{"compound": "ZrIr4Hg", "space_group": "F-43m", "method": "LDA", "volume per atom [Å^3/atom]": 16.1}
{"compound": "In4GaPAs4", "space_group": "R3m", "system": "uniaxial strain ε = +1.2% along [0001]", "method": "PET-OMat-S (machine-learned potential)", "volume per atom [Å^3/atom]": 28.0}
{"compound": "copper aluminum oxide (CuAlO2)", "space_group": "P3m1", "system": "4 GPa", "method": "PBEsol+U", "volume per atom [Å^3/atom]": 10.6, "measured": "CuAlO2 (R-3m) at ambient pressure: volume = 10.04 Å³/atom (diffraction)"}
{"compound": "Nb2Si3C5", "space_group": "R3m", "system": "4 GPa", "method": "PBEsol", "volume per atom [Å^3/atom]": 11.5}
{"compound": "cubic perovskite CaMoO3", "space_group": "Pm-3m", "method": "r2SCAN", "volume per atom [Å^3/atom]": 12.1, "measured": "CaMoO3 (Pnma): volume = 11.84 Å³/atom (diffraction)"}
{"compound": "TaNb2AsP2", "space_group": "Cm", "system": "+1% uniaxial strain along [100]", "method": "PET-OMat-S (machine-learned potential)", "volume per atom [Å^3/atom]": 16.7}
{"compound": "polar orthorhombic zirconia", "method": "PET-MAD-S 1.6 (machine-learned potential)", "volume per atom [Å^3/atom]": 11.4, "measured": "volume = 11.28 Å³/atom (diffraction)"}
{"compound": "Nb2CN", "space_group": "Fd-3m", "method": "SevenNet-0 (machine-learned potential)", "volume per atom [Å^3/atom]": 11.3}